r2SCAN meta-GGA predicts that ordered InGa0.5Al0.5O3 (space group P-6m2) (+1% biaxial strain in the (0001) plane) (remark: without LO-TO splitting) has a highest Γ-point phonon frequency of 746 cm-1. PBE+U gives InEuBa2P3 (space group Pnma) a net magnetization of 1.00 μB per atom. PBE+D3(BJ) gives ordered TiS1.5Se0.5 (space group P3m1) (-0.8% biaxial strain in the (0001) plane) a unit-cell parameter a of 3.358 Å, a cell length c of 11.64 Å, a D_calc of 3.956 g/cm^3, a mean NN distance of 2.424 Å, a distance from sulfur to the closest atom in its first coordination shell of 2.385 Å and a longest S bond length in the first coordination shell of 2.414 Å. r2SCAN meta-GGA gives ordered Sc0.8In0.2N (space group I4/m) (+1% biaxial strain in the (001) plane) a cell volume per atom of 11.9 Å^3/atom. DFT-LDA predicts that TiS2 (titanium(IV) sulfide) (space group P-3m1) (+1% biaxial strain in the (0001) plane) has an average v_F of 3.314 10⁵ m/s, an energy relative to the unstrained structure of 2.031 meV per atom and an avg. in-plane stress (+ = tension) of 1.891 GPa. r2SCAN+D4 predicts that BiSrO2I (space group Cmcm) (+1% biaxial strain in the (010) plane) has a lowest zone-centre optic mode frequency (negative when imaginary) of 55.86 cm-1, an average ε_∞ of 4.508 and a n_∞ (orientational average) of 2.123. r2SCANh predicts that Li3As (space group I4/mmm) (on the lattice of Li3Sb) has a calculated direct gap E_g,dir of 2.307 eV. DFT (PBE) gives RbLiSO4 (rubidium lithium sulfate) (space group P63) a bulk modulus of 34 GPa. PET-OMat-S (machine-learned potential) gives Cr4TiVC4 (space group C2/m) a cell volume per atom of 9.8 Å^3/atom. PW91 gives C15 Al2Sc (remark: without LO-TO splitting) a highest Γ-point phonon frequency of 468 cm-1. DFT (PBEsol) predicts that W2TeO9 (space group Imma) (Imma order with 44% unlike pairs) (remark: doubtful: it includes the strain energy of another functional's geometry) has a heat of formation of -1.76 eV atom⁻¹. DFT-LDA gives Ni9CoFe2 (space group Cmmm) a net magnetization of 1.06 μB per atom. DFT (PBE) predicts that Mn11In4Sn (space group P2/m) has a net magnetization of 0.17 μB per atom. r2SCAN meta-GGA predicts that Ag3Fe4MgO8 (space group C2/m) has a calculated E_g sampled on the k-grid (possibly larger than the full-zone gap, set to 0 when less than 0.1 eV) of 0.00 eV. DFT (PBE) predicts that IrAl2 (space group I4/mcm) (on the lattice of Al2Cu) has a net magnetization of 0.08 μB per atom. r2SCAN+rVV10 predicts that 1T-PtS2 (space group P-3m1) (on the lattice of PtSe2) (remark: doubtful: it relaxed to a cell whose proportions differ from the given one's by over 8%) has a calculated direct gap E_g,dir of 0.962 eV. DFT-LDA predicts that PdPtSi2 (space group Pmc21) has a heat of formation of -0.68 eV atom⁻¹. rev-vdW-DF2 predicts that AlBN2 (space group P-62m) has a unit-cell parameter a of 4.903 Å, a cell length c of 6.417 Å, a D_calc of 2.454 g/cm^3 and a mean NN distance of 1.559 Å. DFT (PBEsol) predicts that ordered Mg0.5Zn0.5Te (space group R3m) (at 0.5 GPa) has a relative volume change of -1.120 %. DFT (PBE) predicts that RbNbO3 (space group P4mm) has a calculated E_g of 1.64 eV. Experiment gives HfSi2 (Cmcm) a volume of 16.23 Å³/atom (diffraction). DFT (PBE) gives ZrSi2-type hafnium disilicide a cell volume per atom of 16.4 Å^3/atom. Tersoff (force field) gives SiGe (space group P21/m) (-2.4% biaxial strain in the (001) plane) a cell volume per atom of 20.5 Å^3/atom. In the lab, RhLaGe3 (I4mm) shows a = 4.419, c = 10.049 Å (body-centred tetragonal, non-centrosymmetric, 300 K, powder XRD). r2SCAN meta-GGA predicts that RhLaGe3 (space group I4mm) has a D_calc of 7.697 g/cm^3, a mean NN distance of 2.590 Å, a unit-cell parameter a of 4.437 Å, a cell length c of 10.08 Å and a mean distance between the Ge site and its first-shell neighbors of 2.620 Å. DFT (PBE) predicts that RuOsAs4 (space group P2/m) (+1.5% uniaxial strain along [001], other dimensions held) has a lowest zone-centre optic mode frequency (negative when imaginary) of 128.3 cm-1. DFT (PBE) gives Ta4MnS8 (space group P63/mmc) (-1.2% biaxial strain in the (0001) plane) a net magnetization of 0.30 μB per atom. DFT (PBE) predicts that ZrO2 (zirconium oxide) (space group P42/nmc) has a lowest zone-centre optic mode frequency (negative when imaginary) of 73.16 cm-1. r2SCAN+D3(BJ) predicts that SbAlP2 (space group P-4m2) has a DOS near E_F (about ±0.2 eV) of 0.340 states/eV per atom and an average v_F of 5.253 10⁵ m/s. GFN1-xTB (tight binding) predicts that AlGa2As3 (space group Imm2) (+4.5% biaxial strain in the (001) plane, other dimensions held) (remark: without LO-TO splitting) has a highest Γ-point phonon frequency of 277 cm-1. r2SCAN meta-GGA predicts that FeSi-type ruthenium monosilicide has a polycrystalline Poisson's ratio ν (Hill average) of 0.284, an aggregate compressional wave velocity V_P of 6.745 km/s, a transverse sound velocity v_t of the polycrystalline aggregate of 3.703 km/s and a Debye temperature Θ_D from the average sound velocity of 521.7 K. mBJ gives ordered In0.75Al0.25N (space group Pm) (-1% uniaxial strain along [100]) a m_e* of 0.18 m₀. Experimentally, ScN (Fm-3m) has a volume of 11.46 Å³/atom (diffraction). DFT (PBE) predicts that rock salt scandium mononitride (space group Fm-3m) has a cell volume per atom of 11.5 Å^3/atom. DFT (PBE) gives B2 CdCa a DOS near E_F (about ±0.2 eV) of 0.672 states/eV per atom and an average v_F of 6.969 10⁵ m/s.